Computed values

Crystal & Space group & Case & Method & Remark & Result & observed \\
\hline
ordered MgSn$_{0.25}$Ge$_{0.25}$Si$_{0.5}$N$_2$ & No. 1 & - & PBEsol & - & hole eff. mass (directional harmonic avg.) 1.930 m_e; ΔE$_{mix}$ vs. Pc Mg$_2$GeSiN$_4$ and Pc Mg$_2$SnSiN$_4$ 7.863 meV per atom & - \\
ordered W$_{0.5}$Mo$_{0.5}$ & No. 65 & (100) surface plane, 11.0 Å film & MACE-MPA-0 (machine-learned potential) & - & γ$_{surf}$ 3.65 J/m2 & - \\
Al$_2$Ga$_2$GeO$_8$ & No. 12 & oxygen-site chlorine (Cl$_\text{O}$) (next to 1 Ga and 2 Ge), 1 in 16 & vdW-DF-cx & - & theoretical maximum gap around the Fermi energy 2.378 eV; theoretical energy of the lowest unoccupied state relative to the highest occupied state 0.000 eV & - \\
NZr & No. 194 & neutral zirconium-site vacancy (V$_\text{Zr}$), 36-atom cell, N-rich & r2SCAN & - & formation energy E$_f$ 0.29 eV & - \\
ordered In$_{0.5}$Ga$_{0.5}$As & No. 38 & neutral gallium on the indium site (Ga$_\text{In}$) (site 3 of 3), 32-atom cell & PBE & - & theoretical energy of the lowest unoccupied state relative to the highest occupied state 0.000 eV & - \\
BiF$_2$N$_2$Sb & No. 15 & - & PBE+D3(BJ) & - & E$_f$ -0.72 eV atom⁻¹ & - \\
ordered Ta$_{0.5}$Nb$_{0.5}$As$_{0.5}$P$_{0.5}$ & No. 44 & (010) surface plane, 5.1 Å film & PBEsol & - & γ$_{surf}$ 2.83 J/m2 & - \\
La$_3$Sc & No. 221 & - & LDA & - & average volume per atom 29.9 Å3/atom & - \\
SnSi & I-4m2 & - & PET-OMAD-S (machine-learned potential) & - & E$_f$ 0.13 eV atom⁻¹ & - \\
stishovite (O$_2$Si) & - & - & SevenNet-0+D3(BJ) (machine-learned potential) & - & average volume per atom 7.9 Å3/atom & volume 7.75 Å³/atom (diffraction) \\
Na$_4$O$_4$Si & No. 2 & - & PBEsol & - & lattice constant a 5.579 Å; b 5.582 Å; c 8.439 Å & a = 5.576 Å (on the paper's own axes) \\
WTiTe3Se & - & sheet & PBEsol & - & E$_f$ -0.39 eV atom⁻¹ & - \\
Ag$_5$O$_6$Pb$_2$ & No. 162 & lead-site indium (In$_\text{Pb}$), 1 in 4 & PBE & - & DOS near E$_F$ (about ±0.4 eV) 0.070 states/eV per atom & - \\
beta-N$_4$Sn$_3$ & - & neutral lithium interstitial (Li$_\text{i}$), 28-atom cell & PBE & - & maximum host-atom displacement Δr$_{max}$ 0.584 Å & - \\
MoS$_3$Te$_3$W$_2$ & - & isolated sheet & PBE & - & theoretical bandgap energy 1.10 eV & - \\
PbGeSi & Cm & - & PBEsol & - & E$_f$ 0.26 eV atom⁻¹ & - \\
Ba$_2$O$_6$SnZr & No. 123 & - & HSE06@PBE & - & theoretical maximum gap around the Fermi energy 5.125 eV; theoretical energy of the lowest unoccupied state relative to the highest occupied state 5.125 eV & BaZr0.5Sn0.5O3 (alloy, Pm-3m): band gap 4.2 eV (UV-vis diffuse reflectance at room temperature) \\
Mg2SeTe & Pmn21 & neutral Se-on-Te antisite, 32-atom cell & LDA & - & theoretical maximum gap around the Fermi energy 1.659 eV; theoretical energy of the lowest unoccupied state relative to the highest occupied state 1.659 eV & - \\
ordered NaTa$_{0.5}$Nb$_{0.5}$S$_3$ & No. 146 & - & PBE0@PBE & - & theoretical bandgap energy 2.51 eV & - \\
As$_2$CSc$_2$Sr$_2$ & No. 187 & - & LDA & - & DOS near E$_F$ (about ±0.4 eV) 0.374 states/eV per atom & - \\
ordered Sn$_{0.5}$Si$_{0.5}$Ge$_4$C & No. 8 & - & AM05 & - & average volume per atom 19.9 Å3/atom & - \\
W2MoSi5Ge & C2 & - & PET-MAD-S 1.6 (machine-learned potential) & - & average volume per atom 13.5 Å3/atom & - \\
ordered Hf$_{0.5}$Ti$_{0.5}$Si & No. 11 & (010) surface plane, 3.7 Å film & r2SCAN & - & average distance from each atom to its closest neighbor 2.525 Å; extent of the slab's atomic coordinates along the surface normal 2.133 Å; closest atom–atom distance 2.397 Å & - \\
Nb & No. 229 & (110) surface plane, 18.7 Å film & PW91 & - & theoretical bandgap energy 0.00 eV & bulk Nb (Im-3m): band gap 0 eV (a metal, no gap) \\
GaIn$_2$Sb$_3$ & No. 156 & neutral gallium on the indium site (Ga$_\text{In}$) (site 2 of 2), under +2% of biaxial strain in the (0001) plane ({111} on the underlying cubic axes), 24-atom cell & LDA & doubtful & DOS near E$_F$ (about ±0.4 eV) 0.072 states/eV per atom & - \\
zinc-blende Si$_{0.5}$Ge$_{0.5}$ & - & germanium-site oxygen (O$_\text{Ge}$), 1 in 16 & SevenNet-0 (machine-learned potential) & - & ΔE$_{sub}$ -0.84 eV & - \\
SSeSn & No. 8 & - & PBE+D3 & - & hole eff. mass (directional harmonic avg.) 0.627 m_e & - \\
Pb4SSeTe2 & Pmm2 & - & HSE06 & - & theoretical bandgap energy 0.99 eV & - \\
Al4AsSb3 & I-42m & neutral Sb vacancy (site 2 of 2), 32-atom cell & r2SCAN & - & theoretical maximum gap around the Fermi energy 0.264 eV; theoretical energy of the lowest unoccupied state relative to the highest occupied state 0.000 eV & - \\
ordered AlP$_{0.6}$Sb$_{0.4}$ & No. 119 & - & PBEsol & - & c$_{13}$ 53.79 GPa; c$_{33}$ 102.0 GPa; c$_{44}$ 46.28 GPa; polycrystalline Poisson's ratio ν (Hill average) 0.278; empirical-model Hv 5.578 GPa; v$_L$ (polycrystal) 6.030 km s⁻¹ & - \\
C$_2$Hf$_5$N$_3$ & No. 12 & - & PBEsol & - & DOS near E$_F$ (about ±0.4 eV) 0.221 states/eV per atom & - \\
Nb2CN & Imm2 & neutral N-on-C antisite, 32-atom cell, from the pure elements & PBE & - & formation energy E$_f$ -1.86 eV & - \\